HgZnCd2Mg2Te6 in C2, no. 5 by PET-MAD-S 1.6 (machine-learned potential) → incompressibility 39 GPa
ZnHgSeTe in R3m, no. 160, neutral Te-on-Se antisite, supercell size: 28 atoms by PBEsol → average outward relaxation of the first-neighbor shell around the defect 0.122 Å, largest displacement of a host atom 0.165 Å
Ga3PAs2 in Imm2, no. 44, neutral P self-interstitial, supercell size: 30 atoms by PBEsol (remark: doubtful) → total magnetic moment per cell 0.255 Bohr magnetons, maximum local spin moment 0.030 Bohr magnetons
ordered Hf0.75Ti0.25O2 in Fmm2, no. 42 by PBE → calculated largest energy gap near the Fermi level 3.424 eV, calculated gap between the highest occupied and lowest unoccupied levels 3.424 eV
MnFeSSe in Pmm2 by r²SCAN → average DOS within approximately ±0.2 eV of the Fermi level 0.558 states/eV per atom, average band velocity magnitude at E_F 3.437 10⁵ m/s, spin polarisation near the Fermi level 10.47 %, maximum local spin moment 2.664 Bohr magnetons
MgGaAlO4(11-20) slab in R3m, no. 160, film 7.9 angstroms in thickness by PBE → ionization potential (IP) 5.78 eV
AlGaInN3 in P3m1, no. 156, neutral Al monovacancy (site 1 of 2), supercell size: 36 atoms by PBE (remark: doubtful: the moment doesn't fit the electron count, so bands are partly filled on this k-mesh) → total magnetic moment per cell 2.842 Bohr magnetons, maximum local spin moment 0.505 Bohr magnetons
Al2Ga2PNSb2 in P2, no. 3 by PBEsol → average DOS within approximately ±0.4 eV of the Fermi level 0.244 states/eV per atom, G_VRH 22.56 GPa, E_Hill 61.39 GPa, maximum zone-centre phonon frequency ω_max of the modelled cell 554.6 cm^-1, ν_H 0.360, aggregate compressional wave velocity V_P 4.658 km/s
indium(II) selenide in R3m, no. 160 by PBE0@PBE → calculated minimum vertical band gap 1.481 eV [experiment: smallest direct gap = 1.35 eV (rhombohedral)]
NbNiO4(001) slab in P2/c, no. 13, film 5.0 angstroms in thickness by r2SCAN+rVV10 → maximum local spin moment 0.813 Bohr magnetons
L12 PtFe3 in Pm-3m, no. 221 by PBE → net magnetic moment μ 2.11 Bohr magnetons per atom [experiment: saturation moment per atom = 2.15 μB]
rhenium nitride tetrachloride in I4, no. 79, O substitutional on N, site fraction 1/4 by r2SCAN+rVV10 → total magnetic moment per cell 1 Bohr magnetons, maximum local spin moment 0.726 Bohr magnetons